compound; space group; case; method; remark; result; measured
ScSbSTe2; R3m; -; DFT-LDA; -; energy of formation -0.88 eV/atom; -
Lu3Co3Bi4; I-43d; -; DFT (PBE); -; energy of formation -0.29 eV/atom; -
ordered Hf0.25Ti0.75N; Cmmm; +2% (100) biaxial strain; TPSS; -; density of states within about 0.2 eV of the Fermi level 0.427 states/eV per atom; -
α-Si3N4; P31c; -0.75% biaxial strain in the (0001) plane; DFT (PBE); -; "energy relative to the unstrained cell 1.861 meV/atom; mean in-plane stress, positive in tension -3.579 GPa"; -
MnFePtNi; Pmmm; [100]–[010] shear strain: +4.5%; SevenNet-l3i5 (machine-learned potential); -; "energy relative to the unstrained cell 4.832 meV/atom; shear stress 2.763 GPa"; -
TiTaRu2; Fm-3m; -; revPBE; without LO-TO splitting; top optical phonon 214 cm-1; -
HfWTi2O8; C222; -; DFT (PBEsol); -; "lattice constant a 5.518 Å; lattice constant b 9.743 Å; lattice constant c 5.516 Å; density 6.564 g/cm³; mean distance to the nearest neighbour 1.962 Å; shortest distance from Ti to its first shell of neighbours 1.952 Å"; -
cubic aluminium antimonide; -; -; DFT (PBE); -; "density 4.102 g/cm³; mean distance to the nearest neighbour 2.694 Å; lattice constant a 6.222 Å; mean distance from the Al site to its 4 nearest neighbours 2.694 Å"; density = 4.26 g/cm³ (300 K), a = 6.1 Å (zinc blende)
CoAgCuAl; I-4m2; -; DFT (PBEsol); -; "lattice constant a 3.659 Å; lattice constant c 7.780 Å; density 8.205 g/cm³; mean distance to the nearest neighbour 2.587 Å; shortest distance from Ag to its first shell of neighbours 2.587 Å; longest distance from Ag to its first shell of neighbours 2.670 Å"; -
Mn3Co2Ni; Cmmm; -; PET-OMat-S (machine-learned potential); -; bulk modulus 161 GPa; -
Ba2ZrSnO6; P4/mmm; ε_[110] = +2%, uniaxial; HSE06 hybrid DFT; -; calculated band gap 4.90 eV; unstrained BaZr0.5Sn0.5O3 (alloy, Pm-3m): band gap = 4.2 eV (UV-vis diffuse reflectance at room temperature)
ordered Cd0.5Zn0.5O; P3m1; -; DFT (PBEsol); -; volume 13.9 Å³/atom; -
zinc-blende aluminium arsenide; -; ε_[001] = -1.2%, uniaxial; PBE0@PBE; -; calculated smallest direct gap 3.181 eV; unstrained AlAs (F-43m): smallest direct gap = 3.1 eV (300 K, at Gamma)
InBPAs; R3m; -; DFT (PBE); -; energy of formation 0.30 eV/atom; -
ZnSnN2; R-3m; -; DFT (PBEsol); -; calculated smallest direct gap 0.722 eV; -
Pd2TeSe; P-6m2; at 2 GPa; PET-MAD-S 1.6 (machine-learned potential); -; volume 23.8 Å³/atom; -
Nb; Im-3m; at 5 GPa; ADP (force field); -; volume 17.3 Å³/atom; Nb (Im-3m) at ambient pressure: volume = 18.07 Å³/atom (diffraction)
ScSi2TaO8; I-4m2; -; MACE-MPA-0+D3(BJ) (machine-learned potential); -; lowest optical phonon at the zone centre (negative if imaginary) 140.7 cm⁻¹; -
NiSnTa2O8; C2/m; -; DFT (PBE); -; "density 6.532 g/cm³; mean distance to the nearest neighbour 1.888 Å; lattice constant a 8.888 Å; lattice constant b 5.938 Å; lattice constant c 6.432 Å; β of the conventional cell 91.71 °"; -
FeSe (iron monoselenide); -; two-dimensional (2D) nanosheet, biaxial strain ε_∥ = -1.6%; DFT (PBE); doubtful; "mean distance to the nearest neighbour 2.298 Å; height between the outermost atoms 2.828 Å; shortest distance from Se to its first shell of neighbours 2.298 Å; longest distance from Se to its first shell of neighbours 2.298 Å"; -
RbSn2As3O12; R-3; -; MACE-MPA-0 (machine-learned potential); -; energy of formation -1.61 eV/atom; -
BaRu2SnO6; P4/mmm; at 8 GPa; DFT-LDA; -; volume 11.5 Å³/atom; -
ZnO (zinc monoxide); P6_3mc; -; DFT (PBE); -; volume 12.4 Å³/atom; -
RuRhCo2; C2/m; -; DFT (PBE); -; "lattice constant a 8.507 Å; lattice constant b 2.623 Å; lattice constant c 4.561 Å; density 10.67 g/cm³; mean distance to the nearest neighbour 2.575 Å; β of the conventional cell 100.1 °"; -
CoBr2 (cobaltous bromide); -; two-dimensional (2D) nanosheet; r2SCAN meta-GGA; -; calculated band gap 1.51 eV; -
LiC; Immm; -1.5% (100) biaxial strain; PBE0@PBE; -; calculated band gap 5.44 eV; -
In2GaSe3; C2/m; -1.5% (001) biaxial strain; PBE+D3(BJ); -; "energy relative to the unstrained cell 2.254 meV/atom; mean in-plane stress, positive in tension -1.014 GPa"; -
demicheleite-(Cl) (bismuth thiochloride); -; at 6 gigapascals; DFT-LDA; -; hole mass (harmonic mean over directions) 0.516 m_e; -
AlBNP; P-6m2; in the GaBNP lattice; optB86b-vdW; -; mean electron mass 0.23 m_e; -
PbSi4C5; R3m; -; WC; -; hole mass (harmonic mean over directions) 0.618 m_e; -
CdHgSnSe4; I-4; -; DFT (PBE); without LO-TO splitting; top optical phonon 218 cm-1; -
ordered PbS0.5Se0.5; R-3m; -; revTPSS; doubtful: it includes the strain energy of another functional's geometry; energy relative to the Amm2 structure -29.48 meV/atom; -